Simulation summary

* YZnAl [P6₃/mmc], -3.6% biaxial strain in the (0001) plane: r2SCAN lattice constant a 4.266 Å, lattice constant c 7.597 Å, density 5.027 g/cm³, mean distance to the nearest neighbour 2.679 Å, shortest distance from Al to its first shell of neighbours 2.463 Å, longest distance from Al to its first shell of neighbours 2.463 Å
* Ba₂Pt₃CuSn₄ [P4̄m2], at 1.5 GPa: r2SCAN lattice constant a 4.723 Å, lattice constant c 10.62 Å, density 9.804 g/cm³, mean distance to the nearest neighbour 2.859 Å, shortest distance from Ba to its first shell of neighbours 3.513 Å, longest distance from Ba to its first shell of neighbours 4.041 Å
* C₁₈H₄I₄N₄S₄ [P1̄], at 2 GPa: r²SCAN+rVV10 lattice constant a 6.449 Å, lattice constant b 7.635 Å, lattice constant c 10.37 Å, density 3.162 g/cm³, mean distance to the nearest neighbour 1.412 Å, shortest distance from N to its first shell of neighbours 1.301 Å
* ordered Sn₀.₂₅Ge₀.₇₅Se₀.₇₅Te₀.₂₅ [Pm], +2.4% biaxial strain in the (001) plane: r²SCAN+rVV10 lattice constant a 4.839 Å, lattice constant b 4.044 Å, lattice constant c 10.96 Å, density 5.431 g/cm³, mean distance to the nearest neighbour 2.620 Å, shortest distance from Sn to its first shell of neighbours 2.761 Å
* YRu₄Si₆ [I4̄2m]: r2SCAN lattice constant a 6.325 Å, lattice constant c 8.840 Å, density 6.215 g/cm³, mean distance to the nearest neighbour 2.395 Å
* Sc₄PtNi₂Al [R3̄m], -1% biaxial strain in the (0001) plane: r2SCAN lattice constant a 4.526 Å, lattice constant c 23.03 Å, density 6.330 g/cm³, mean distance to the nearest neighbour 2.731 Å, shortest distance from Sc to its first shell of neighbours 2.676 Å, longest distance from Sc to its first shell of neighbours 3.211 Å
* AgCu₂In₅ [Cm]: r2SCAN lattice constant a 9.394 Å, lattice constant b 3.163 Å, lattice constant c 11.36 Å, density 8.144 g/cm³, mean distance to the nearest neighbour 2.800 Å, β of the conventional cell 102.1 °
* C₁₆H₈N₂ [P1̄], at 1 GPa: HSE06+D3 lattice constant a 3.727 Å, lattice constant b 8.173 Å, lattice constant c 8.899 Å, density 1.493 g/cm³, mean distance to the nearest neighbour 1.167 Å, shortest distance from N to its first shell of neighbours 1.156 Å [expt.: C16H8N2 (P-1): a = 3.798, b = 8.391, c = 9.099 Å (103 K, X-ray diffraction, on the paper's own axes)]